Computed values

TaWMo<sub>3</sub>Cu intermetallic (space group R3m) by EAM (force field) => shear modulus (Hill average) 90.01 GPa, Young's modulus (Hill average) 238.8 GPa, elastic constant C11 352.2 GPa, elastic constant C12 167.3 GPa, elastic constant C13 168.7 GPa, elastic constant C33 348.4 GPa
Au<sub>3</sub>Ag intermetallic (space group Pm-3m), using the Au<sub>3</sub>Zn cell parameters by DFT-LDA => shear modulus (Hill average) 43.55 GPa, Young's modulus (Hill average) 122.5 GPa, elastic constant C11 241.8 GPa, elastic constant C12 204.2 GPa, elastic constant C44 75.61 GPa, Poisson's ratio (Hill average) 0.406
Fe<sub>3</sub>Ni<sub>5</sub> intermetallic (space group Pmm2) by MEAM (force field) => shear modulus (Hill average) 73.27 GPa, Young's modulus (Hill average) 193.3 GPa
sodium fluoride (space group F-43m) by DFT-LDA => shear modulus (Hill average) 6.01 GPa, Young's modulus (Hill average) 17.20 GPa, energy relative to the rocksalt structure 145.1 meV/atom, Poisson's ratio (Hill average) 0.432 [lab value: NaF (Fm-3m): Young's modulus = 76 GPa, Poisson's ratio = 0.233 (298 K, adiabatic, Hill average of single-crystal elastic constants, ultrasonic); NaF (NaCl structure, Fm-3m): shear modulus = 31.16 GPa (polycrystal, 298 K, Voigt-Reuss-Hill average of single-crystal constants, from single-crystal elastic constants)]
HfTiCN (space group I-4m2) by SevenNet-0 (machine-learned potential) => shear modulus (Hill average) 141.1 GPa, Young's modulus (Hill average) 359.9 GPa, elastic constant C11 551.0 GPa, elastic constant C12 143.1 GPa, elastic constant C13 117.3 GPa, elastic constant C33 547.3 GPa
BaPbZr2O6 (space group Pmm2) by MACE-MPA-0 (machine-learned potential) => shear modulus (Hill average) 64.73 GPa, Young's modulus (Hill average) 167.8 GPa
GaBSb<sub>2</sub> (space group P-4m2) by GGA-PBEsol => shear modulus (Hill average) 44.64 GPa, Young's modulus (Hill average) 111.0 GPa, elastic constant C11 133.8 GPa, elastic constant C12 29.95 GPa, elastic constant C13 48.60 GPa, elastic constant C33 126.2 GPa
TiSn<sub>2</sub>PtSe<sub>8</sub> (titanium tin platinum selenide) (space group C2/m) by MACE-MPA-0 (machine-learned potential) => shear modulus (Hill average) 13.70 GPa, Young's modulus (Hill average) 35.34 GPa, Poisson's ratio (Hill average) 0.290, longitudinal speed of sound in a polycrystal 2.795 km/s, transverse speed of sound in a polycrystal 1.520 km/s, elastic Debye temperature 170.5 K
K2CdZnAs2 (space group P-6m2) by PET-MAD-S 1.6 (machine-learned potential) (remark: doubtful: the cell is unstable against strain in DFT) => shear modulus (Hill average) 22.23 GPa, Young's modulus (Hill average) 54.71 GPa, elastic constant C11 95.73 GPa, elastic constant C12 33.00 GPa, elastic constant C13 12.23 GPa, elastic constant C33 37.76 GPa
CSi<sub>7</sub> (space group P-4m2) by GFN1-xTB (tight binding) => shear modulus (Hill average) 52.79 GPa, Young's modulus (Hill average) 135.9 GPa, elastic constant C11 187.9 GPa, elastic constant C12 57.25 GPa, elastic constant C13 78.48 GPa, elastic constant C33 153.6 GPa
Cu2InAlO4 (space group P-3m1) by MACE-MPA-0 (machine-learned potential) => shear modulus (Hill average) 42.74 GPa, Young's modulus (Hill average) 115.6 GPa, elastic constant C11 172.8 GPa, elastic constant C12 81.48 GPa, elastic constant C13 87.92 GPa, elastic constant C33 378.4 GPa
hcp elemental iron by EAM (force field) => shear modulus (Hill average) 27.82 GPa, Young's modulus (Hill average) 76.51 GPa, elastic constant C11 142.8 GPa, elastic constant C12 115.4 GPa, elastic constant C13 48.48 GPa, elastic constant C33 208.5 GPa [lab value: Fe (bcc, Im-3m): Young's modulus = 211 GPa; Fe (α, bcc, Im-3m): shear modulus = 84 GPa]
HfTaNb<sub>2</sub>N<sub>4</sub> (hafnium tantalum niobium nitride) (space group P-6m2), P-6m2 site ordering, fraction of unlike pairs = 20% by PET-OMat-S (machine-learned potential) => shear modulus (Hill average) 162.3 GPa, Young's modulus (Hill average) 415.6 GPa, elastic constant C11 536.7 GPa, elastic constant C12 207.0 GPa, elastic constant C13 195.0 GPa, elastic constant C33 569.3 GPa
InTe (space group Fm-3m) by PET-MAD-S 1.6 (machine-learned potential) => shear modulus (Hill average) 14.71 GPa, Young's modulus (Hill average) 39.32 GPa, elastic constant C11 71.50 GPa, elastic constant C12 24.52 GPa, elastic constant C44 10.65 GPa, Poisson's ratio (Hill average) 0.337
TaNbP2 (space group P1) by PET-MAD-S 1.6+D3(BJ) (machine-learned potential) => shear modulus (Hill average) 102.8 GPa, Young's modulus (Hill average) 257.2 GPa, highest zone-centre vibration of the computed cell 393.4 cm⁻¹, energy relative to the C2 order 0.780 meV/atom, Poisson's ratio (Hill average) 0.252, longitudinal speed of sound in a polycrystal 5.883 km/s
wurtzite aluminium antimonide (space group P6<sub>3</sub>mc) by GGA-PBE => shear modulus (Hill average) 28.18 GPa, Young's modulus (Hill average) 71.04 GPa, elastic constant C11 90.82 GPa, elastic constant C12 33.09 GPa, elastic constant C13 23.13 GPa [lab value: AlSb (F-43m): shear modulus = 31.9 GPa, Young's modulus = 83 GPa (polycrystal, 298 K)]
scandium orthotantalate (space group Pc) by GGA-PBEsol => shear modulus (Hill average) 98.19 GPa, Young's modulus (Hill average) 249.5 GPa, Poisson's ratio (Hill average) 0.271, longitudinal speed of sound in a polycrystal 6.469 km/s, transverse speed of sound in a polycrystal 3.627 km/s
SnZn<sub>2</sub>SiN<sub>4</sub> (space group Pc) by MACE-MPA-0 (machine-learned potential) => shear modulus (Hill average) 76.01 GPa, Young's modulus (Hill average) 195.7 GPa, Poisson's ratio (Hill average) 0.287, longitudinal speed of sound in a polycrystal 6.714 km/s, transverse speed of sound in a polycrystal 3.669 km/s, elastic Debye temperature 528.2 K
TaMoN<sub>2</sub> (tantalum molybdenum nitride) (space group C2/m) by PET-MAD-S 1.6 (machine-learned potential) => shear modulus (Hill average) 169.3 GPa, Young's modulus (Hill average) 421.9 GPa
titanium orthosilicate (space group F-43m), using the ZrSiO<sub>4</sub> cell parameters by PET-OMat-S (machine-learned potential) => shear modulus (Hill average) 32.38 GPa, Young's modulus (Hill average) 83.00 GPa, elastic constant C11 94.89 GPa, elastic constant C12 47.53 GPa, elastic constant C44 39.94 GPa
TiRh<sub>2</sub>Al intermetallic (space group P4/mmm) by MACE-MPA-0 (machine-learned potential) (remark: doubtful: the cell is unstable against strain in DFT) => shear modulus (Hill average) 47.70 GPa, Young's modulus (Hill average) 132.2 GPa, elastic constant C11 279.2 GPa, elastic constant C12 123.8 GPa, elastic constant C13 179.6 GPa, elastic constant C33 208.2 GPa
TaNbMo<sub>2</sub>C<sub>2</sub> (tantalum niobium molybdenum carbide) (space group P3m1), P3m1 site ordering, fraction of unlike pairs = 30% by PET-OMat-S (machine-learned potential) => shear modulus (Hill average) 115.9 GPa, Young's modulus (Hill average) 299.8 GPa, elastic constant C11 435.6 GPa, elastic constant C12 131.7 GPa, elastic constant C13 154.9 GPa, elastic constant C33 418.0 GPa
PbCdH₃F₃ (space group #47) by SevenNet-l3i5 (machine-learned potential) => shear modulus (Hill average) 11.21 GPa, Young's modulus (Hill average) 29.94 GPa
Na<sub>2</sub>LiBi<sub>3</sub>S<sub>6</sub> (sodium lithium bismuth sulfide) (space group P2/m) by PET-MAD-S 1.6 (machine-learned potential) => shear modulus (Hill average) 33.63 GPa, Young's modulus (Hill average) 85.56 GPa, Poisson's ratio (Hill average) 0.272, longitudinal speed of sound in a polycrystal 4.461 km/s, transverse speed of sound in a polycrystal 2.496 km/s, elastic Debye temperature 293.6 K